When the (100) surface of FrGaSSe (P-1) (11.1 Å film) is calculated with HSE06, the calculated bandgap energy is 3.4 eV.
When the (100) surface of Ca2Pt2In (C2/c) (14.5 Å film) is calculated with HSE06, the calculated bandgap energy is 0.0 eV.
We ran HSE06 on hexagonal Sr3MnN3 (P6_3/m) and found that its calculated bandgap energy is 0.0 eV.
When the orthorhombic MgPtPd4(0 1 0) surface (Cmmm) (5.8 Å film) is calculated with r2SCAN+SOC, the calculated bandgap energy is 0.0 eV.
We ran optB88-vdW on the hexagonal HfZr2TiN4(11-20) surface (P-6m2) (7.7 Å film) and found that its calculated bandgap energy is 0.0 eV.
When orthorhombic PbGe2Si5 (Fmm2) is calculated with TASK, the calculated bandgap energy is 0.5 eV.
When rhombohedral CaHgO2 (R-3m) is calculated with HSE06, the calculated bandgap energy is 3.9 eV.
When monoclinic WSeS (Cm) is calculated with HSE06+D3(BJ), the calculated bandgap energy is 1.6 eV. Experiment gives WSeS (P3m1) an optical gap of 1.89 eV (film, 1 layer, 4 K, reflectance contrast and photoluminescence).
When hexagonal SrCuAs (P6_3/mmc) is calculated with HSE06, the calculated bandgap energy is 0.5 eV.
When Pb3SSe2 (C2/c) is calculated with HSE06, the calculated bandgap energy is 0.9 eV.
When the (110) surface of NbNi (P4/mmm) (3.8 Å film) is calculated with HSE06, the calculated bandgap energy is 0.0 eV.
When the (110) surface of Ta4Rh (I4/m) (15.1 Å film) is calculated with HSE12+SOC, the calculated bandgap energy is 0.0 eV.
When orthorhombic Au4In3Sb (Pmm2) is calculated with PBEsol, the calculated bandgap energy is 0.0 eV.
When the monoclinic WP4(0 0 1) surface (C2/c) (5.4 Å film) is calculated with PBEsol, the calculated bandgap energy is 0.0 eV.
We ran HSE06 on the (010) surface of Sc6Sb3AsSe2 (C2/m) (17.7 Å film) and found that its calculated bandgap energy is 0.0 eV.
We ran HSE06 on Ti3TaMn2 (P4/mmm) and found that its calculated bandgap energy is 0.0 eV.
We ran BEEF-vdW on the (110) surface of Y5PtTe4 (I4/mmm) (8.9 Å film) and found that its calculated bandgap energy is 0.0 eV.
We ran HISS on the (010) surface of In2Ga3N3As2 (Cm) (7.2 Å film) and found that its calculated bandgap energy is 1.9 eV.
When the tetragonal MoGeO4(1 1 0) surface (I4_1md) (4.5 Å film) is calculated with HSE06, the calculated bandgap energy is 3.2 eV.
When cubic Ba2CaFeO6 (Fm-3m) is calculated with r2SCAN, the calculated bandgap energy is 0.0 eV.
We ran HSE12 on trigonal PtAgBi2 (P-3m1) and found that its calculated bandgap energy is 0.0 eV.
We ran HSE06 on a sheet of PdSeO3 (C2/m) (3 layers) and found that its calculated bandgap energy is 2.2 eV. In experiments on PdSeO3 (P21/m), the optical gap is 2.71 eV (nanostructure, 2 layers, UV-vis absorption).
We ran HISS on the (11-20) surface of In4GaTe3Se2 (R-3m) (8.4 Å film) and found that its calculated bandgap energy is 0.0 eV.
We ran HSE06 on a (11-20) surface slab of LiBr (about 8 Å thick, with I for the outermost Br) and found that its calculated bandgap energy is 5.7 eV.
We ran HSE06 on Nb2MoWO10 (P-4m2) and found that its calculated bandgap energy is 0.0 eV.
When monoclinic Zr2NiS4 (Cm) is calculated with HSE06, the calculated bandgap energy is 0.8 eV.
We ran SOGGA on trigonal ZrNiAuAl (P-3m1) and found that its calculated bandgap energy is 0.0 eV.
When the cubic Cs2SeCl6(1 1 0) surface (Fm-3m) (14.5 Å film) is calculated with MS0, the calculated bandgap energy is 3.1 eV.
When a (101) surface slab of TaAu (about 8 Å thick ({221} on the underlying cubic axes), with Pd for the outermost Au) is calculated with WC, the calculated bandgap energy is 0.0 eV.
When the (10-11) surface of Zr5C4 (R-3m) (8.6 Å film) is calculated with HSE06, the calculated bandgap energy is 0.0 eV.
When the monoclinic LaAgCu(0 0 1) surface (C2/m) (11.5 Å film) is calculated with HSE06, the calculated bandgap energy is 0.0 eV.
When InAlGa2P3Sb (Pm) is calculated with M05, the calculated bandgap energy is 1.1 eV.